First-principles data

Calculations on ScInNb2S8 in P2 with HLE17 yield a directionally averaged hole effective mass (harmonic mean) of 0.493 m_e.
With GGA-PBEsol, we obtain for InGa2AlAs4 in I-42m a volume per atom of 24.0 Å^3/atom.
With HSE06, we obtain for Fr3CsPt2H4 in Amm2 (biaxially strained by +3% in the (100) plane, cell otherwise fixed) a calculated direct gap Eg,dir of 2.030 eV.
Calculations on Si4GeSn3 in Pmm2 ((010)-plane biaxial strain: +0.8%) with MACE-MPA-0 (machine-learned potential) (remark: without LO-TO splitting) yield a maximum zone-center phonon frequency (no LO-TO splitting) of 376 cm^-1.
Calculations on Fr4ZnAs2 in R-3m with GGA-PBEsol yield a VRH shear modulus G of 6.18 GPa, a Young's modulus E in the Hill approximation of 16.06 GPa, an elastic stiffness coefficient c11 of 22.73 GPa, an elastic stiffness coefficient c12 of 9.90 GPa, an elastic stiffness coefficient c13 of 6.29 GPa and an elastic stiffness coefficient c33 of 29.66 GPa.
Calculations on CaAuP in P63/mmc with HISS yield a volume per atom of 20.8 Å^3/atom. Experiment gives CaAuP (P63/mmc) a volume of 20.47 Å³/atom (diffraction).
Calculations on Hf2TaNb3N6 in R32 with PBEsol+DMFT yield a largest local d moment surviving at long times in the paramagnet of 0.056 μB, a largest instantaneous d-electron local moment of 1.575 μB and a mass enhancement factor of 1.024.
Calculations on Pd4Sn in P2/m with LDA (VWN) yield an electronic DOS in a window of about ±0.4 eV centered on the Fermi energy of 0.554 states/eV per atom.
With HISS+SOC, we obtain for PbSnTeSe in P21/m (+1.2% shear strain between [100] and [010]) a calculated energy gap of 0.63 eV.
Calculations on Sc2HfAlC in P4/mmm with rev-vdW-DF2 (remark: doubtful: it includes the strain energy of another functional's geometry) yield a formation enthalpy of -0.65 eV/atom.
Calculations on ZrMoSe4 in P-6m2 with PBEsol+DMFT (remark: doubtful: differences from other cells or methods may come from unequal k-meshes, smearings or other settings) yield a mass enhancement factor of 1.023.
With HSE06, we obtain for ScGa2AlN4 in Amm2 (+1.5% uniaxial strain along [100], other dimensions held) a calculated direct gap Eg,dir of 3.816 eV.
Calculations on Hg2SiGeP4 in I-4 with GGA-PBEsol (remark: without LO-TO splitting) yield a maximum zone-center phonon frequency (no LO-TO splitting) of 456 cm^-1.
Calculations on Pd2AuAgSn in P3m1 with MACE-MPA-0 (machine-learned potential) yield a minimum optical phonon frequency ω_min at the Γ point (imaginary modes negative) of 58.04 cm^-1.
With HSE06, we obtain for alpha-AgGaO2 in R-3m (at a pressure of 5 GPa) a calculated energy gap of 2.14 eV. In the lab, AgGaO2 (α, delafossite, R-3m) at ambient pressure shows a band gap of 2.38 eV.
Calculations on R-Nb2O5 (ε_[001] = -2%, uniaxial) with HSE06 yield a minimum optical phonon frequency ω_min at the Γ point (imaginary modes negative) of 123.4 cm^-1.